C14H10N4O6Zn (P-1): theory against experiment

Volume. Calculations give 10.17 Å³/atom with r2SCAN+rVV10. In the lab it is 10.80 Å³/atom (150 K, diffraction).